Calculated properties

Task: estimate the r2SCAN+rVV10 result for FNS (P4̄2₁c) (1 GPa).
Answer: computed bandgap energy 3.66 eV

Q: What does HSE06 hybrid DFT give for AlSb (F-43m) (+2% uniaxial strain along [110], other dimensions held)?
A: The computed bandgap energy is 1.68 eV.
In the lab, unstrained AlSb (F-43m) shows a band gap of 1.68 eV (27 K).

Q: What does evGW0@PBEsol give for Si2N2O (Cmc21) (-1.6% biaxial strain in the (100) plane)?
A: The computed bandgap energy is 7.43 eV.

Task: estimate the PBE0 result for Ga₂LiNaS₄ (I4̄).
Answer: computed bandgap energy 4.73 eV

Task: estimate the HSE06 hybrid DFT result for MoNb₂ (P4/mmm).
Answer: computed bandgap energy 0.00 eV

Task: estimate the r2SCAN meta-GGA result for Be₂MgTe₅Zn₂ (R3m).
Answer: computed bandgap energy 2.38 eV

Task: estimate the HSE06 hybrid DFT result for MgZn2S3 (P3m1) (at 2 GPa).
Answer: computed bandgap energy 3.68 eV

Task: estimate the HSE06 hybrid DFT result for CuNbPt₂ (Pmmm).
Answer: computed bandgap energy 0.00 eV

Q: What does evGW0@PBEsol give for spinel magnesium indate (Fd3̄m)?
A: The computed bandgap energy is 3.66 eV.

Task: estimate the HSE06 hybrid DFT result for Ba₂Ca₆La₃Sr (I4mm) ((110) in-plane biaxial strain of +3%, no out-of-plane cell relaxation).
Answer: computed bandgap energy 0.00 eV

Task: estimate the DD-r2SCANH result for As₂Ga₇P₅ (R3m).
Answer: computed bandgap energy 2.01 eV

Q: What does HSE12s give for BaCaPdSr₂ (P4/mmm)?
A: The computed bandgap energy is 0.00 eV.

Task: estimate the HSE12s result for CSi₃ (P3̄m1) (uniaxial strain ∥ [112̄0]: +3%, transverse dimensions constant).
Answer: computed bandgap energy 0.00 eV

Q: What does WC+SOC give for La₃Sb₂Se (P3̄m1)?
A: The computed bandgap energy is 0.00 eV.

Q: What does HSE06 hybrid DFT give for GaMoNbSc (P4mm) ((110) in-plane biaxial strain of +1%, no out-of-plane cell relaxation)?
A: The computed bandgap energy is 0.00 eV.

Task: estimate the HSE06+D3(BJ) result for Cl₂F₂Ti (P2/c) (4.5 GPa).
Answer: computed bandgap energy 3.85 eV